DFT results

Cd<sub>5</sub>S<sub>4</sub>Te in R3m | PET-MAD-S 1.6 (machine-learned potential) | mean atomic volume: 27.1 A^3/atom
Hf<sub>3</sub>NbCN<sub>2</sub> in I4mm | GGA-PBEsol | mean atomic volume: 13.0 A^3/atom
AlB2-type ScZn<sub>2</sub> | BEEF-vdW | mean atomic volume: 17.8 A^3/atom
Ga<sub>4</sub>Sb<sub>3</sub>As in Cm | r²SCAN | mean atomic volume: 27.3 A^3/atom
LaPtGa<sub>3</sub> in I4mm | N12 | mean atomic volume: 19.5 A^3/atom
InTe in P-3m1 | LDA | mean atomic volume: 33.0 A^3/atom [measured: InTe (Fm-3m): volume 29.22 Å³/atom (diffraction)]
CaSn<sub>2</sub> in P-3m1 | SG4 | mean atomic volume: 29.3 A^3/atom
WMoO6 in R3m, +2% uniaxial strain along [0001] | PET-MAD-S 1.6 (machine-learned potential) | mean atomic volume: 14.3 A^3/atom
Pb<sub>2</sub>CdO<sub>2</sub>I<sub>2</sub> in C2/m | LDA | mean atomic volume: 24.2 A^3/atom
MgCdSTe in R3m | LDA | mean atomic volume: 28.0 A^3/atom
MgCd<sub>3</sub>SeTe<sub>3</sub> in P3m1, +1.5% uniaxial deformation along [11-20] | PBEsol+D3(BJ) | mean atomic volume: 31.2 A^3/atom
Au<sub>5</sub>Ag in Cmmm | GGA-PBEsol | mean atomic volume: 16.9 A^3/atom
Sb3GaAlN5 in R3m | r²SCAN | mean atomic volume: 15.0 A^3/atom
HfPb<sub>2</sub> in Cmcm | r2SCAN+SOC | mean atomic volume: 24.9 A^3/atom
HfTi<sub>2</sub>GeC<sub>4</sub> in P3m1 | GGA-PBEsol | mean atomic volume: 13.3 A^3/atom
Ga<sub>6</sub>P<sub>2</sub>As<sub>3</sub>Sb in P-4m2, biaxially strained by +1% in the (001) plane | SevenNet-0 (machine-learned potential) | mean atomic volume: 23.7 A^3/atom
Ag2Na3H5 in C2/m | PET-MAD-S 1.6 (machine-learned potential) | mean atomic volume: 16.2 A^3/atom
Ba<sub>2</sub>PdAgC in P4/mmm | r²SCAN | mean atomic volume: 27.1 A^3/atom
hcp Ti | HSE03 | mean atomic volume: 17.2 A^3/atom [measured: volume 17.66 Å³/atom (diffraction)]
Y<sub>2</sub>SiTe in C2/m | r²SCAN | mean atomic volume: 27.3 A^3/atom
YAg<sub>2</sub>Si<sub>2</sub> in Fmmm | MACE-MPA-0 (machine-learned potential) | mean atomic volume: 18.7 A^3/atom
In<sub>2</sub>AlGaSe<sub>4</sub> in P1, biaxially strained by -1.6% in the (001) plane | GGA-PBEsol | mean atomic volume: 25.3 A^3/atom
MgHg<sub>4</sub>Se<sub>4</sub>Te in I-4m2 | GGA-PBEsol | mean atomic volume: 29.4 A^3/atom
elpasolite NaK<sub>2</sub>AlF<sub>6</sub> | PET-MAD-S 1.6+D3(BJ) (machine-learned potential) | mean atomic volume: 13.0 A^3/atom [measured: volume 13.36 Å³/atom (diffraction)]
Sc<sub>2</sub>AuIn in P4/mmm, at p = 1 GPa | HSE06 | mean atomic volume: 20.8 A^3/atom
BePb3Sn2Te6 in C2/m | r²SCAN | mean atomic volume: 32.1 A^3/atom
Ca<sub>2</sub>MgNBi in P4/mmm | LDA | mean atomic volume: 20.2 A^3/atom
Pd<sub>3</sub>Au in R-3m | N12 | mean atomic volume: 15.4 A^3/atom
AuPbBi in F-43m | PET-OMAD-S (machine-learned potential) | mean atomic volume: 27.9 A^3/atom
CaRuO<sub>4</sub> in I4<sub>1</sub>/a, biaxially strained by -1% in the (001) plane | MACE-MPA-0 (machine-learned potential) | mean atomic volume: 13.5 A^3/atom
rock-salt YN in Fm-3m, +0.5% biaxial strain in the (001) plane | r²SCAN | mean atomic volume: 14.8 A^3/atom [measured: unstrained YN (Fm-3m): volume 14.65 Å³/atom (diffraction)]
H<sub>4</sub>SnNCl<sub>3</sub> in R3 | HSE06+D3 | mean atomic volume: 20.1 A^3/atom